Calculated properties

Q: What does EAM (force field) give for Au2Ag3 in I4/mmm?
A: The compression modulus is 121 GPa.

Task: estimate the HSE06 result for chalcopyrite CuGaSe2 ((110) plane strained biaxially by -0.8%).
Answer: calculated band gap 1.46 eV
Measurements on unstrained CuGaSe2 (chalcopyrite, I-42d) find a band gap of 1.68 eV.

Task: estimate the SevenNet-l3i5 (machine-learned potential) result for NbMo5Ir2 in P-4m2.
Answer: compression modulus 257 GPa

Q: What does PBEsol+SOC give for cubic BaSrScRuO6 in F-43m (remark: not the ground state)?
A: The calculated band gap is 0.00 eV.

Task: estimate the r²SCAN+SOC result for hexagonal Ti2S in P6_3/mmc.
Answer: V/N 16.1 Å³/atom
When Ti2S (Pnnm) is measured, the volume is 14.72 Å³/atom (diffraction).

Q: What does PBEsol give for cubic NiMgAs in F-43m?
A: The V/N is 15.6 Å³/atom.

Q: What does r²SCAN+D3(BJ) give for rhombohedral AlInSe3 in R3m (remark: doubtful: two programs disagree under rev-vdW-DF2)?
A: The calculated band gap is 1.67 eV.

Task: estimate the DD-r²SCANH result for orthorhombic perovskite MgTiO3 in Pnma.
Answer: calculated band gap 4.48 eV
In the lab, MgTiO3 (R-3) shows a band gap of 3.7 eV (298 K).

Q: What does PBEsol give for monoclinic Cu4HgSn in C2/m?
A: The DOS near EF (about ±0.2 eV) is 0.263 states/eV per atom.

Q: What does r2SCAN give for stannite-type CuMn2InSe4 in I-42m (-0.5% uniaxial strain along [110])?
A: The V/N is 24.6 Å³/atom.

Q: What does r2SCAN give for hexagonal LaCuIn in P6_3/mmc (at the lattice parameters of LaZnIn)?
A: The average nearest-neighbor distance is 2.965 Å and the mean Cu-site bond distance (CN = 10) is 3.248 Å.

Task: estimate the PBEsol result for tetragonal YSb2 in P4/nmm (at the lattice parameters of USb2).
Answer: DOS near EF (about ±0.4 eV) 0.652 states/eV per atom

Task: estimate the rev-vdW-DF2 result for monoclinic C2I4O2Pt2 in C2/c (remark: doubtful).
Answer: effective mass of electrons 2.36 m_e

Q: What does r²SCAN+rVV10 give for trigonal Ir2Ni in P-3m1 ((11-20) plane strained biaxially by +0.75%)?
A: The V/N is 13.2 Å³/atom.

Task: estimate the r²SCAN+D3(BJ) result for orthorhombic CCl2Se4 in Pna2_1 (remark: doubtful: it relaxed to a cell whose proportions differ from the given one's by over 8%).
Answer: directional harmonic mean hole mass ⟨1/mh*⟩⁻¹ 4.862 m_e

Q: What does BLYP give for monoclinic Fe2S3 in P2_1/m (remark: doubtful: it includes the strain energy of another functional's geometry)?
A: The energy relative to the C2/m phase is -52.30 meV/atom.

Task: estimate the r2SCAN result for rhombohedral ScTi2VO6 in R3 (R3 chemical order, 100% hetero-pairs).
Answer: DOS near EF (about ±0.4 eV) 0.463 states/eV per atom, near-EF spin polarization 64.18 % and maximum local spin moment 2.336 μ_B

Q: What does r2SCAN give for orthorhombic FeCoMn in Pnma (+2% strain along [010], no Poisson relaxation)?
A: The DOS near EF (about ±0.4 eV) is 1.227 states/eV per atom, the strain-induced change in total energy is 7.656 meV/atom and the stress along the uniaxial loading direction (positive for tension) is 11.65 GPa.

Q: What does PET-OMat-S (machine-learned potential) give for MnFe2Pt2Pd in P4/mmm?
A: The V/N is 14.3 Å³/atom.

Q: What does PET-OMat-S (machine-learned potential) give for orthorhombic Ag2HgSnS2Te2 in Aem2?
A: The compression modulus is 39 GPa.

Task: estimate the r2SCAN result for trigonal AgInSe2 in P3m1 (remark: without LO-TO splitting).
Answer: highest Γ-point phonon frequency 224 1/cm
As measured, AgInSe2 (I-42d) has a highest zone-centre phonon of 219 cm⁻¹ (single crystal, polarised far-infrared reflectivity at room temperature).

Q: What does LDA give for cubic MnFe2Si in Fm-3m ((001) plane strained biaxially by +3%)?
A: The V/N is 10.4 Å³/atom.
Experiment gives unstrained MnFe2Si (Fm-3m) a volume of 10.92 Å³/atom (diffraction).

Q: What does PBEsol give for monoclinic K2CO3 in P2_1/m?
A: The V/N is 16.5 Å³/atom.
Measurements on K2CO3 (P21/c) find a volume of 15.71 Å³/atom (diffraction).

Task: estimate the revTPSS result for trigonal SrNiSeO6 in P312 (remark: doubtful: it includes the strain energy of another functional's geometry).
Answer: E_f -1.28 eV per atom